First-principles data

Compound, Space group, System, Theory, Volume [Å³/atom], experimental value
ordered Zr0.5Hf0.5O2, P4/mmm, at 10 GPa, DFT (PBE), 11, -
TaHf3C3Sn, P3m1, at 6 GPa, DFT (PBEsol), 16, -
Co3NiSi8, Cmmm, -1% biaxial strain in the (010) plane, DFT (PBE), 13, -
CoAu2CuSn4, P2/m, +1.5% uniaxial strain along [001], DFT (PBEsol), 20, -
YScGaN3, Cm, +4.5% biaxial strain in the (001) plane, PET-MAD-S 1.6+D3(BJ) (machine-learned potential), 13, -
InAl2As3, P3m1, +2.4% uniaxial strain along [0001], GFN1-xTB (tight binding), 23, -
TiWO5, Amm2, +3% biaxial strain in the (010) plane, MACE-MPA-0 (machine-learned potential), 14, -
LiSr4Mg, I422, +1.5% biaxial strain in the (100) plane, MACE-MPA-0 (machine-learned potential), 44, -
zinc blende GaAs, F-43m, +1% biaxial strain in the (110) plane, PBE+D4, 23, unstrained GaAs (F-43m): volume = 22.59 Å³/atom (diffraction)
KAgGeS3, P2_1, -, DFT (PBE), 27, -
Ti2HgN2, P4mm, -, PET-OMAD-S (machine-learned potential), 16, -
CoNi2Cu, P2/m, -2.4% uniaxial strain along [010], DFT (PBEsol), 10, -